Simulation summary

At the DFT-r2SCAN level, NaOsO3 (No. 148) shows a volume of 12.5 Å³ per atom.
At the DFT-r2SCAN level, Ti6ZnGe (No. 200) shows a volume of 16.0 Å³ per atom.
According to DFT-r2SCAN, CmHf2Ta2C5 (No. 12) has a volume of 12.6 Å³ per atom.
According to r²SCAN+U, KCrTi2O6 (No. 12) has a volume of 12.6 Å³ per atom.
Measurements on SrHfF6 (P21/c) find a volume of 15.94 Å³/atom (293 K, diffraction). According to DFT-HSE06, SrHfF6 (No. 67) has a volume of 13.8 Å³ per atom.
According to DFT-r2SCAN, Na2B2Te3O13 (No. 1) has a volume of 10.5 Å³ per atom.
According to DFT-PBE, KMnCrCl6 (No. 149) has a volume of 27.8 Å³ per atom.
At the DFT-r2SCAN level, KFe3VO7 (No. 143) shows a volume of 13.2 Å³ per atom.
According to DFT-r2SCAN, YFe4B12 (No. 71) (spin-paired calculation) has a volume of 10.2 Å³ per atom.
According to r²SCAN+D3, CaSc2TiS6 (No. 12) has a volume of 22.1 Å³ per atom.
According to DFT-r2SCAN, CsSmSe2 (No. 166) has a volume of 34.0 Å³ per atom.
At the DFT-PBE level, TlVO3 (Pbcm) shows a volume of 18.0 Å³ per atom.